HSEsol gives Tl2CdSnTe4 (thallium cadmium tin telluride) in No. 121 a formation energy of -0.4 eV/atom.
r2SCAN+rVV10 predicts that hexagonal GaYO3 in No. 185 has a formation energy of -3.1 eV/atom.
r²SCAN predicts that Sc3O2N in Immm has a formation energy of -2.9 eV/atom.
r²SCAN gives HgOHF in No. 19 a formation energy of -1.1 eV/atom.
r²SCAN predicts that Ba3As4O12 in No. 229 has a formation energy of -1.7 eV/atom.
r²SCAN predicts that KCuHfS3 (potassium copper hafnium sulfide) in No. 63 has a formation energy of -1.5 eV/atom.
r²SCAN gives LiSr3Tl intermetallic in No. 63 a formation energy of -0.2 eV/atom.
r²SCAN gives CsCl-type MgLa a formation energy of -0.1 eV/atom. Measurements on MgLa (Pm-3m) find a formation enthalpy of -24.3 kJ/mol (β-brass type, 292 K).
r²SCAN predicts that CdCu2SiSe4 in No. 31 has a formation energy of -0.5 eV/atom.
r²SCAN gives A15 IrNb3 a formation energy of -0.5 eV/atom.
r2SCAN+rVV10 gives Sc4Bi3Te in Cmmm a formation energy of -1.0 eV/atom.
HSE predicts that ZnGeAsP in No. 9 has a formation energy of -0.2 eV/atom.
r²SCAN gives double perovskite WCa3O6 a formation energy of -3.1 eV/atom. In experiments on WCa3O6 (P21/c), the formation enthalpy is -3.04 eV/atom (298 K, thermochemical tables).
r²SCAN predicts that Li2SrSiTe4 in I-42m has a formation energy of -1.0 eV/atom.
r²SCAN gives CuZnGa4 intermetallic in No. 140 a formation energy of 0.0 eV/atom.
r²SCAN gives Hf2Se (hafnium selenide) in No. 164 a formation energy of -0.9 eV/atom.
vdW-DF-cx gives PdTe2 in P-3m1 a formation energy of -0.3 eV/atom. As measured, it has a formation enthalpy of -75.75 kJ/mol, or -0.2617 eV/atom (298.15 K, solution calorimetry).
r²SCAN predicts that Y2Mn5Co12 intermetallic in No. 166 has a formation energy of 0.0 eV/atom.
r²SCAN gives AgBa2TeO6 in No. 87 a formation energy of -1.9 eV/atom.
r²SCAN predicts that Co5Ir in C2/m has a formation energy of 0.0 eV/atom.
r2SCAN+U gives NiCu2GeO5 in No. 12 a formation energy of -1.3 eV/atom.
r2SCAN+U predicts that FeSb2O4 in P42/mbc has a formation energy of -1.5 eV/atom.
r²SCAN gives SnSb3 (tin antimonide) in No. 166 a formation energy of 0.0 eV/atom.
r²SCAN predicts that Ni3Ge2 (nickel germanide) in No. 62 has a formation energy of -0.3 eV/atom.